DFT results

crystal & symmetry & functional & cell volume per atom [Å3/atom] & measured \\
\hline
Br (bromine) & I4/m, no. 87 & rVV10 & 35.1 & Br (Cmce): volume 33.99 Å³/atom (250 K, diffraction) \\
calcium zinc aluminum selenide CaZn$_2$Al$_2$Se$_6$ & P1, no. 1 & DFT (PBEsol) & 25.6 & - \\